First-principles data

formula, space group, case, theory, remark, result, observed
hexagonal TiMoCo4, P-6m2, +3.6% shear strain between [0001] and [1-100], SevenNet-l3i5 (machine-learned potential), -, strain energy per atom 2.151 meV per atom; shear stress 1.581 GPa, -
orthorhombic Sc3Co2Ge3, Cmcm, +2% biaxial strain in the (001) plane, DFT-r2SCAN, -, maximum first-shell bond length around germanium 2.437 Å; (001) out-of-plane strain -1.524 %, -
indium mononitride, -, -, SCAN, -, atomic volume 15.6 Å³ per atom, volume = 15.39 Å³/atom (diffraction)
orthorhombic In4Te2SeS, Fmm2, -1% biaxial strain in the (010) plane, DFT (LDA), -, theoretical energy band gap 0.00 eV, -
tetragonal GaAlAs2, P4/mmm, -, DFT-PBEsol, -, heat of formation -0.14 eV atom⁻¹, -
dhcp aluminium, -, started as P63/mmc, LDA (VWN), doubtful: it includes the strain energy of another functional's geometry, total energy with respect to the face-centered cubic phase 15.00 meV per atom, -
orthorhombic FeOs2VO8, Cmcm, -, PBE+U, -, total magnetic moment per atom 0.41 μ_B/atom, -
Ga3N2P, P63mc, at 6 GPa, AM05, -, D(E) averaged from about 0.4 eV below to about 0.4 eV above EF 0.063 states/eV per atom, -
ZrTaWN3, P3m1, at 20 GPa, LAK, -, D(E) averaged from about 0.2 eV below to about 0.2 eV above EF 0.393 states/eV per atom, -
trigonal HgZnO2, P3m1, -, RPBE, -, softest optical mode frequency at q = 0 (negative if unstable) 36.80 cm-1, -
tetragonal Sr2PbRuO6, I4/m, -, SCAN, doubtful: it includes the strain energy of another functional's geometry, heat of formation -1.92 eV atom⁻¹, -
trigonal Cd2SeTe, P3m1, -, DFT-PBEsol, -, "elastic stiffness c33 75.59 GPa; elastic stiffness c44 11.73 GPa; Poisson's ratio from the Hill-averaged bulk and shear moduli 0.361; speed of sound (longitudinal, polycrystalline) 3.355 km/s; speed of sound (shear waves, polycrystal) 1.565 km/s; Debye temperature derived from elastic moduli 166.6 K", -